Simulation summary

[GGA-PBEsol] Ag₃Au₅ [#38]: average volume per atom = 16.9 Å³/atom
[HSE] YAg₂Al₃ [#191]: average volume per atom = 18.8 Å³/atom
[GGA-PBEsol] ordered MgS₀.₅Te₀.₅ [#160], +3% isotropic strain within the (0001) plane: average volume per atom = 28.5 Å³/atom
[HSE] ZnHg2Cu3 [P-3m1]: average volume per atom = 15.4 Å³/atom
[PET-OMAD-S (machine-learned potential)] Mo₂GaC MAX phase [#194]: average volume per atom = 13.0 Å³/atom
[HSE] Na₅LiCl₃Br₃ [#1]: average volume per atom = 30.8 Å³/atom
[PET-OMat-S (machine-learned potential)] tetrarooseveltite (BiAsO₄): average volume per atom = 13.1 Å³/atom; vs measured: volume 12.58 Å³/atom (diffraction)
[BEEF-vdW] LaCoP [#109], -0.8% isotropic strain within the (001) plane: average volume per atom = 18.9 Å³/atom
[PET-MAD-S 1.6 (machine-learned potential)] CsRbSr₂As₂ [#99]: average volume per atom = 40.5 Å³/atom
[HSE] PbZn₃SeTe₃ [#25]: average volume per atom = 31.4 Å³/atom
[MACE-MPA-0 (machine-learned potential)] Li2Mg2TlGaO6 [C2], +1.5% biaxial strain in the (001) plane: average volume per atom = 10.5 Å³/atom
[r²SCAN] Zr₂PtPd [#65]: average volume per atom = 18.5 Å³/atom
[PET-OMat-S (machine-learned potential)] AgAl₄ [#166]: average volume per atom = 16.6 Å³/atom
[GGA-PBEsol] Ge3Si2C [I-4m2], at 5 GPa: average volume per atom = 17.1 Å³/atom
[rev-vdW-DF2] ordered WS₀.₇₅Se₁.₂₅ [#156]: average volume per atom = 19.5 Å³/atom
[TM] TiNiGe [#62], +1.5% isotropic strain within the (001) plane: average volume per atom = 13.9 Å³/atom
[HSE] ordered InBr₀.₅Cl₀.₅ [#6]: average volume per atom = 32.5 Å³/atom
[HSE12] Al₃NPAs [#156]: average volume per atom = 17.4 Å³/atom
[optB88-vdW] Zr₂RuPd [#225]: average volume per atom = 18.1 Å³/atom
[r2SCAN+rVV10] Sn4SiGe3 [Cm], -0.5% uniaxial strain along [001]: average volume per atom = 27.9 Å³/atom
[r²SCAN] α-GeTe, at 2 GPa: average volume per atom = 26.4 Å³/atom; vs measured: GeTe (Fm-3m) at ambient pressure: volume 26.81 Å³/atom (diffraction)
[r²SCAN] Ga₄In₂PSb₅ [#156], -2.4% isotropic strain within the (112̄0) plane: average volume per atom = 28.5 Å³/atom
[Stillinger-Weber (force field)] HgZn2Se3 [C2]: average volume per atom = 22.7 Å³/atom
[HSE] In₂AlGaS₄ [#121]: average volume per atom = 23.0 Å³/atom
[PET-OMat-S (machine-learned potential)] Pd₂Si₃ [#194]: average volume per atom = 16.1 Å³/atom
[rVV10] chalcopyrite CuBSe2 [I-42d], +1% biaxial strain in the (001) plane: average volume per atom = 17.9 Å³/atom
[optB88-vdW] ScCoPdIn [#216]: average volume per atom = 16.5 Å³/atom
[r²SCAN] Al₂BP₂As [#156], -0.5% isotropic strain within the (101̄0) plane: average volume per atom = 18.2 Å³/atom
[rSCAN] MoRu₃Al₂ [#123]: average volume per atom = 13.7 Å³/atom
[r²SCAN] K₂Mg₃GeP₄ [#21]: average volume per atom = 24.7 Å³/atom
[HSE] Sc3HfZr2Ni6 [C2/m], -1% biaxial strain in the (001) plane: average volume per atom = 15.8 Å³/atom
[HSE] Cd₃MgS₂Te₂ [#156], at 6 GPa: average volume per atom = 26.7 Å³/atom